Compound; Symmetry; Case; Functional; Result; experimental value
B2 ScIr; -; -; optB86b-vdW; formation enthalpy -1.06 eV/atom; formation enthalpy = -179.4 kJ/mol (powder, direct synthesis calorimetry)
rhombohedral Bi2Te3; R-3m; on the r2SCAN+rVV10 structure; QSGW; theoretical Eg (direct) 0.95 eV; smallest direct gap = 0.18 eV